Within HSE06, Al1 Ga1 N1 P1 (R3m) is found to have a θD^el of 561.4 K. Within PBEsol, chalcostibite CuSbS2 (Pnma) (-0.5% uniaxial strain along [001]) is found to have a calculated smallest valence-to-conduction band gap at the same k-point of 0.894 eV. As measured, unstrained CuSbS2 (orthorhombic chalcostibite, Pnma) has a smallest direct gap of 1.41 eV (powder, UV-VIS-NIR diffuse reflectance). Mo2 Nb1 (Cmcm) (at p = 6 GPa) was studied in PBEsol, where its density of electronic states g(E) within roughly 0.2 eV on either side of the Fermi level equals 0.509 states/eV per atom. Within PET-OMat-S (machine-learned potential), As1 P1 Rh3 (I2₁2₁2₁) ((100) plane strained biaxially by +2.4%) is found to have a strain energy of 14.52 meV atom⁻¹ and a mean in-plane stress σ∥ (positive = tensile) of 6.246 GPa.